{"compound": "Zr3VN4", "space_group": "Cmmm", "method": "MACE-MPA-0 (machine-learned potential)", "bulk modulus B [GPa]": 213}
{"compound": "Ba2OI2", "space_group": "Ibam", "method": "DFT-PBE", "bulk modulus B [GPa]": 21}
{"compound": "Cd5SSe2Te2", "space_group": "R3m", "method": "PET-MAD-S 1.6 (machine-learned potential)", "bulk modulus B [GPa]": 44}
{"compound": "ordered Cs2Sb1.5P1.5", "space_group": "Cm", "method": "PET-OMat-S (machine-learned potential)", "bulk modulus B [GPa]": 9}
{"compound": "BiSb5Se2Te7", "space_group": "Cm", "method": "SevenNet-l3i5+D3(BJ) (machine-learned potential)", "bulk modulus B [GPa]": 36}
{"compound": "CdZn4S4Te", "space_group": "R3m", "method": "Stillinger-Weber (force field)", "bulk modulus B [GPa]": 97}
{"compound": "Mg4S2TeSe", "space_group": "Pm", "method": "PET-MAD-S 1.6+D3(BJ) (machine-learned potential)", "bulk modulus B [GPa]": 50}
{"compound": "Ga3Al3As3SbP2", "space_group": "P31m", "method": "MACE-MPA-0+D3(BJ) (machine-learned potential)", "bulk modulus B [GPa]": 82}
{"compound": "Cs2TiCl3Br3", "space_group": "R3m", "method": "r2SCAN+rVV10", "bulk modulus B [GPa]": 15}
{"compound": "CsRb3H4", "space_group": "Pm-3m", "method": "DFT-PBEsol", "bulk modulus B [GPa]": 12}
{"compound": "Cd4Hg2SeSTe4", "space_group": "C2", "method": "Stillinger-Weber (force field)", "bulk modulus B [GPa]": 47}
{"compound": "WGeSi", "space_group": "C2/m", "method": "PET-OMAD-S (machine-learned potential)", "bulk modulus B [GPa]": 201}
{"compound": "AlGaSb2", "space_group": "Pmn21", "method": "MACE-MPA-0 (machine-learned potential)", "bulk modulus B [GPa]": 51}
{"compound": "ordered GaAs0.8Sb0.2", "space_group": "Cm", "method": "PET-OMAD-S+D3(BJ) (machine-learned potential)", "bulk modulus B [GPa]": 65}
{"compound": "CoAg2Sn2", "space_group": "P-6m2", "method": "PET-OMat-S (machine-learned potential)", "bulk modulus B [GPa]": 91}
{"compound": "In4P2AsSb", "space_group": "R3m", "method": "DFT-PBE", "bulk modulus B [GPa]": 49}
{"compound": "In2Ga2AlP5", "space_group": "Cm", "method": "SevenNet-l3i5 (machine-learned potential)", "bulk modulus B [GPa]": 64}
{"compound": "SnGeSi2O8", "space_group": "Pmmm", "method": "rigid-ion Morse (force field)", "bulk modulus B [GPa]": 278}
{"compound": "Fe2Pd3Pt3", "space_group": "Fmm2", "method": "SevenNet-l3i5 (machine-learned potential)", "bulk modulus B [GPa]": 217}
{"compound": "ScTaB2", "space_group": "Pmn2_1", "method": "PET-OMAD-S (machine-learned potential)", "bulk modulus B [GPa]": 182}
{"compound": "TaWMo2", "space_group": "P2/m", "method": "EAM (force field)", "bulk modulus B [GPa]": 261}
{"compound": "fcc Al", "method": "SevenNet-0 (machine-learned potential)", "bulk modulus B [GPa]": 81, "experiment": "bulk modulus = 75.9 GPa (single crystal, from literature single-crystal elastic constants)"}
{"compound": "Cd10SeSTe8", "space_group": "Cm", "method": "PET-MAD-S 1.6 (machine-learned potential)", "bulk modulus B [GPa]": 40}
{"compound": "Ni3Sn2Sb2", "space_group": "C2/m", "method": "PET-OMat-S (machine-learned potential)", "bulk modulus B [GPa]": 95}